At the r2SCAN meta-GGA level, 10H-SiC in P3m1, #156 (remark: without LO-TO splitting) shows a highest optical phonon frequency at Γ of 965 cm^-1. In the lab, SiC (3-layer polytype, F-43m) shows a highest zone-centre phonon of 795 cm⁻¹ (Raman).
According to DFT (PBEsol), stannite Cu2ZnSiTe4 in I-42m, #121 has a cell volume per atom of 26.0 Å³/atom.
At the DFT (PBEsol) level, LaScAl2 in P4/mmm, #123 shows a min. optical phonon freq. at Γ (imag. as negative) of 115.9 cm^-1.
According to DFT (PBEsol), K2SnSe3 in P-1, #2 (-0.5% biaxial strain parallel to (001)) has a min. optical phonon freq. at Γ (imag. as negative) of 35.49 cm^-1, a mean clamped-ion dielectric constant of 4.862 and an orientationally averaged refractive index in the long-wavelength limit of 2.205.
At the r2SCAN meta-GGA level, Ga2AlPAs2 in Cm, #8 (remark: doubtful) shows an electron effective mass of 0.23 m_0.
At the r2SCAN+rVV10 level, As2S2Te in R3m shows an E_f of -0.08 eV atom⁻¹.
At the PET-OMat-S (machine-learned potential) level, CaPdNiP2 in I-4m2, #119 shows a cell volume per atom of 15.7 Å³/atom.
According to DFT (PBEsol), Ru3Ir2Ag in P3m1 has a cell volume per atom of 14.1 Å³/atom.
According to DFT (PBEsol), PtAlSi in F-43m, #216 has a computed bandgap of 0.00 eV.
According to r2SCAN meta-GGA, AgAlSnSe4 in I-4, #82 has a computed bandgap of 1.58 eV. When AgAlSnSe4 (tetragonal) is measured, the band gap is 1.85 eV.
According to rVV10, LiSnAs in R-3m has a min. optical phonon freq. at Γ (imag. as negative) of 50.74 cm^-1.
According to DFT (PBEsol), ordered In0.5Al0.25Ga0.25Te in P1, #1 has a Voigt–Reuss–Hill shear modulus of 13.89 GPa, an E_Hill of 34.58 GPa, a VRH Poisson's ratio of 0.245, a polycrystalline longitudinal sound velocity of 2.643 km s⁻¹, a vt (polycrystal) of 1.536 km s⁻¹ and a Debye temperature from elastic wave velocities of 164.2 K.